Simulation summary

Task: estimate the HSE03 result for AlSiP3 [Pnma].
Answer: theoretical smallest direct gap 1.725 eV

Task: estimate the r2SCAN+D3(BJ)-ATM result for the (110) surface of KAs2 [C2/m] (13.7 Å film).
Answer: theoretical smallest direct gap 0.856 eV

Task: estimate the HISS result for AcCN2F [P2_1/m].
Answer: theoretical smallest direct gap 5.466 eV and hole mass (harmonic mean over directions) 0.951 m_e

Q: What does HISS give for the (010) face of Sc2S2Te [Immm] (film 12.6 angstroms in thickness)?
A: The theoretical smallest direct gap is 2.525 eV.

Task: estimate the hybrid DFT (HSE06) result for the (001) face of AgRb2PS4 [P-1] (film 10.1 angstroms in thickness).
Answer: theoretical smallest direct gap 3.455 eV
In experiments on bulk AgRb2PS4 (P-1), the band gap is 2.6 eV (298 K, diffuse reflectance).

Task: estimate the HSEsol result for the (110) face of GaNbO4 (gallium niobate) [I4_1md] (film 7.0 angstroms in thickness).
Answer: theoretical smallest direct gap 4.549 eV

Q: What does HISS+SOC give for the (100) face of Nb2SnBaO8 [C2/m] (film 9.0 angstroms in thickness)?
A: The theoretical smallest direct gap is 3.632 eV.

Task: estimate the hybrid DFT (HSE06) result for the (11-20) face of Al3GaInSb5 [R3m] (film 8.8 angstroms in thickness).
Answer: theoretical smallest direct gap 1.734 eV

Q: What does DFT (r2SCAN) give for the (110) surface of Ba3ZnN2O [P4/mmm] (8.6 Å film)?
A: The theoretical smallest direct gap is 0.781 eV.

Q: What does HSE06+D3 give for BiSrSe2F [P4/nmm]?
A: The theoretical smallest direct gap is 0.961 eV.

Task: estimate the hybrid DFT (HSE06) result for the (100) face of TiZr2O6 [P4_2/mnm] (film 9.5 angstroms in thickness).
Answer: theoretical smallest direct gap 4.677 eV

Task: estimate the DFT (r2SCAN) result for a film with its surfaces parallel to the (001) planes of NaSbS2 (sodium antimony disulfide) (around 11 angstroms thick, outermost sodium swapped out for lithium).
Answer: theoretical smallest direct gap 0.680 eV

Q: What does sX-LDA give for Al2InP2Sb [I-4m2]?
A: The theoretical smallest direct gap is 1.158 eV.

Q: What does DFT (r2SCAN) give for SnPb5Te6 [C2/m]?
A: The theoretical smallest direct gap is 0.789 eV.

Q: What does hybrid DFT (HSE06) give for the (001) face of tetragonal cesium pertechnetate (film 13.9 angstroms in thickness)?
A: The theoretical smallest direct gap is 5.276 eV.

Q: What does HISS give for the (11-20) face of LaCsSTe [R3m] (film 6.7 angstroms in thickness)?
A: The theoretical smallest direct gap is 2.470 eV.